Calculated properties

## zinc-blende indium(III) phosphide (No. 216)
r2SCAN results
volume: 25.7 Å³ per atom
experiment: volume 25.27 Å³/atom (diffraction)

## CrCo<sub>8</sub> (No. 139)
GAM results
volume: 11.5 Å³ per atom

## CsLaTa2O6 (Fm-3m)
AM05 results
remark: doubtful: it includes the strain energy of another functional's geometry
formation energy: -2.60 eV per atom

## Co2LiSi (Fm-3m)
HSEsol results
bulk modulus: 212 GPa

## Tl<sub>2</sub>LiMnH<sub>6</sub> (No. 164)
PBEsol results
volume: 11.6 Å³ per atom

## Zr3NbSe8 (P-6m2)
GFN1-xTB (tight binding) results
remark: doubtful: it relaxed to a cell whose proportions differ from the given one's by over 8%
density of states within about 0.4 eV of the Fermi level: 0.996 states/eV per atom

## LaNiO<sub>6</sub>Cl (No. 149)
LDA+U results
remark: not the ground state
largest spin moment on one atom: 1.726 μB

## HfFeAuSi<sub>2</sub> (No. 119)
PBEsol results
formation energy: -0.42 eV per atom

## Pd<sub>4</sub>CuIn<sub>5</sub> (No. 156), -2% isotropic strain within the (0001) plane
r2SCAN results
strain normal to the (0001) plane: 2.341 %

## C<sub>4</sub>Cl<sub>3</sub>CoO<sub>4</sub>Si (No. 146), uniaxial strain ∥ [11-20]: +1.5%
r²SCAN+D3(BJ) results
calculated band gap: 4.12 eV

## GeSi<sub>5</sub> (No. 13), +3% (001) biaxial strain, out-of-plane dimension fixed
r2SCAN results
electron effective mass: 0.29 electron masses

## WRu<sub>8</sub> (No. 139)
PBEsol results
remark: without LO-TO splitting
highest zone-center phonon: 232 cm⁻¹

## La2NiSi3 (P-62m)
MS-PBEl results
density of states within about 0.4 eV of the Fermi level: 0.441 states/eV per atom

## Ba2MgWO6 (P4/mmm), P4/mmm order with 33% unlike pairs
TM results
energy relative to the Fm-3m order: 200.1 meV/atom

## Fe<sub>3</sub>Pd<sub>5</sub> (No. 123), uniaxial strain ∥ [100]: -0.8%
r2SCAN results
density of states within about 0.2 eV of the Fermi level: 0.573 states/eV per atom
spin polarisation near the Fermi level: -56.95 %
largest spin moment on one atom: 3.247 μB

## SrCu<sub>3</sub>O<sub>4</sub> (No. 65)
WC results
magnetic moment: 0.01 μB per atom